DFT results

Compound; Space group; System; observed; Functional; Volume [Å^3/atom]
BiCuTeSe; R3m, #160; -; -; DFT (r2SCAN); 27.9
NdCrSe3; Pnma, #62; -; -; DFT (r2SCAN); 22.0
CuB3SeS3; C2/m; -; -; DFT (r2SCAN); 15.0
Ba2Ti2NF9; P2/c, #13; -; -; r2SCANh; 14.2
HoCo2NiB2; Cmmm; -; -; DFT (r2SCAN); 10.7
Co3GeSi5; P4/nmm, #129; -; -; DFT (r2SCAN); 12.8
Ni5Al6O14; Cmmm, #65; -; -; DFT (r2SCAN); 9.4
BeGa2GeN4; Pc; -; -; DFT (r2SCAN); 10.2
LiScZr4Pt4Sn5; R3m, #160; -; -; DFT (r2SCAN); 21.5
rhombohedral Sb2Se3; R-3m; -; Sb2Se3 (Pnma): volume 26.92 Å³/atom (diffraction); rev-vdW-DF2; 27.2
Li2Au2SnSb; P-4m2, #115; -; -; DFT (PBEsol); 20.8
Hg; Immm, #71; -; Hg (P21/c): volume 45.13 Å³/atom (diffraction); DFT (r2SCAN); 26.3
ZrNbCN; P4/nmm, #129; -; -; DFT (r2SCAN); 11.8
ScGeTe3; R-3; -; -; DFT (r2SCAN); 32.6
Zn2GeCl3F3; Pna21, #33; -; -; hybrid DFT (HSE06); 24.8
KSrLa3Te10; I4mm, #107; -; -; rev-vdW-DF2; 33.1
TlBi; P21/m, #11; -; -; r2SCAN+rVV10; 31.4
Sc3C2O; Immm, #71; non-spin-polarized; -; DFT (r2SCAN); 12.2
Sb2S3; Pnma; -; volume 24.37 Å³/atom (diffraction); HSE06+D3; 23.0
MnFe2Co3; P-3m1; -; -; DFT (r2SCAN); 11.5
NaCu3O2; R-3m, #166; -; -; r2SCAN+U; 14.5
Li2B; Immm; -; -; DFT (r2SCAN); 13.8
Cs2HgGeTe4; C2/c, #15; -; -; r2SCAN+rVV10; 41.0
B27 TiSi; -; -; -; DFT (r2SCAN); 14.7
lambda-Ta2O5; -; -; Ta2O5 (Pmmm): volume 12.73 Å³/atom (diffraction); hybrid DFT (HSE06); 12.3
Ag2SeS; P-4m2; -; -; r2SCAN+rVV10; 23.5
Mg2Si5O12; P2/c, #13; -; -; DFT (r2SCAN); 11.3
In8AsP7; F-43m, #216; -; -; r2SCAN+rVV10; 25.8
SrPtPH; P213; -; -; r2SCAN+rVV10; 16.9
Hf2MoO6; Pbcn, #60; -; -; r2SCAN+U; 12.1
perovskite YGaO3; Pnma, #62; -; -; DFT (r2SCAN); 11.0
SnAsP; Pbam, #55; -; -; r2SCAN+rVV10; 25.2